According to r²SCAN, Ni10CoFe (space group C2/m) has a volume of 10.6 Å³/atom.

According to mBEEF, NbHf5B4 (space group P4/m) has a volume of 13.9 Å³/atom.

At the r2SCAN+D3(BJ) level, RbBS3 (space group P2_1/c) shows a volume of 23.0 Å³/atom. As measured, it has a volume of 23.33 Å³/atom (diffraction).

According to GGA-PBEsol, Zn2Cd3MgS6 (space group P31m) has a volume of 22.4 Å³/atom.

At the PET-OMAD-S (machine-learned potential) level, AuAg2Pd4 (space group C2) shows a volume of 15.4 Å³/atom.

At the GGA-PBEsol level, CdGeN2 (cadmium germanium nitride) (space group Pna2_1) shows a volume of 13.1 Å³/atom.

According to GGA-PBEsol, Ti3Ni2 (space group P4/mmm) has a volume of 13.8 Å³/atom.

According to PET-OMAD-S+D3(BJ) (machine-learned potential), In2Al4P3As3 (space group Cm) has a volume of 22.6 Å³/atom.

At the PET-MAD-S 1.6 (machine-learned potential) level, ordered Rb2S0.5Se0.5 (space group R-3m) shows a volume of 41.0 Å³/atom.

At the r²SCAN level, RuFeIrSi (space group F-43m) shows a volume of 12.9 Å³/atom.

According to LDA, MoVGe4 (space group Cmme) has a volume of 14.2 Å³/atom.

At the GGA-PBEsol level, SnSi2N4 (space group Pm) shows a volume of 12.2 Å³/atom.

At the vdW-DF3-opt2 level, Au2Y (space group I4/mmm) shows a volume of 20.6 Å³/atom.

According to LDA, Ga5PAs3Sb (space group Imm2) has a volume of 23.0 Å³/atom.

At the r²SCAN level, Sc3Se2S2 (space group P-1) shows a volume of 21.4 Å³/atom.

According to GGA-PBEsol, BiLaO2Se (space group P2_1/m) has a volume of 20.6 Å³/atom.